## Pb2RhNa (space group Cmcm, #63)
revTPSS results
V/N: 23.4 Å³ per atom

## Tm5Ir19P12 (space group P-62m)
r2SCAN results
V/N: 15.0 Å³ per atom

## Pd3Pr2P4 (space group P-4m2, #115)
r2SCAN results
V/N: 18.6 Å³ per atom

## Ni2Sr3O5 (space group Immm, #71)
r²SCAN+U results
V/N: 13.6 Å³ per atom

## HfAsTe (space group Immm, #71)
r²SCAN+rVV10 results
V/N: 22.2 Å³ per atom

## ordered GeSe0.75S0.25 (space group P-1, #2)
r²SCAN+rVV10 results
V/N: 23.0 Å³ per atom

## Heusler InFeCo2 (space group Fm-3m, #225)
r2SCAN results
V/N: 13.1 Å³ per atom
experimental value: volume = 11.67 Å³/atom (diffraction)

## MnTeO3 (space group Pnma)
HSE06 results
V/N: 13.1 Å³ per atom

## FeSi-type RuSi (space group P213)
r2SCAN results
V/N: 13.0 Å³ per atom

## BiIn2Se (space group P-3m1, #164)
r²SCAN+rVV10 results
V/N: 33.7 Å³ per atom

## SiSe (space group Pnma)
r²SCAN+rVV10 results
V/N: 21.9 Å³ per atom

## BaLa3MgAlO8 (space group Amm2)
HSE06 results
V/N: 13.5 Å³ per atom